Computed values

crystal, symmetry, system, theory, result, measured
SiO2 (silicon(IV) oxide), No. 33, "(010) facet, 10.6 Å film", DFT (PBEsol), EA 4.3 eV, SiO2 (amorphous): electron affinity = 0.9 eV (298 K)
MnP-type palladium monosilicide, -, -, SevenNet-l3i5 (machine-learned potential), atomic volume 15 Å^3/atom, volume = 14.51 Å³/atom (diffraction)